DFT results

TaBO4 (space group I41/amd); PBE0; E_f: -2.8 eV per atom
Ni1 S3 (space group P4/nmm); PBE; E_f: -0.1 eV per atom
MnNpF7 (space group Imma); r2SCAN+U; maximum local magnetic moment: 3.89 Bohr magnetons; saturation magnetisation μ_0M_s: 0.48 T; abs(P(EF)): 100 %; energy of the lowest non-ferromagnetic order relative to the ferromagnetic state: 9 meV per magnetic atom
Sr2Bi3 (space group Pnna); PBE; total magnetic moment per atom: 0.0 μB/atom
Hf1 Mn4 Ta1 (space group F4̄3m); r2SCAN; calculated bandgap energy: 0.0 eV
O8 Ra4 Sr1 U1 (space group C2); HSE06; calculated bandgap energy: 3.5 eV
Gd2Ge2WSiO12 (space group P312); r2SCAN+U (remark: the magnetic order is undecided); total magnetic moment per atom: 0.8 μB/atom
vacancy-ordered double perovskite Cs₂PtI₆, gap: HSE06, wavelength: 589, thickness: 500; PBE with spin-orbit coupling, by independent particles and with the shift to HSE06's gap; ε∞ (IPA+SOC): 6.29
Al1 Fe6 Mo1 (space group P4/mmm); r2SCAN; total magnetic moment per atom: 1.7 μB/atom
B1 Cu1 S2 (space group P2₁/c); HSE06; calculated bandgap energy: 2.5 eV; vs measured: B1 Cu1 S2 (I-42d): band gap = 3.61 eV (powder, UV-Vis diffuse reflectance)
F6 Na1 V2 (space group P312); PBE+U; V/N: 14 Å³ per atom
β-MoB; r2SCAN; V/N: 10 Å³ per atom; vs measured: MoB (I41/amd): volume = 10.23 Å³/atom (diffraction)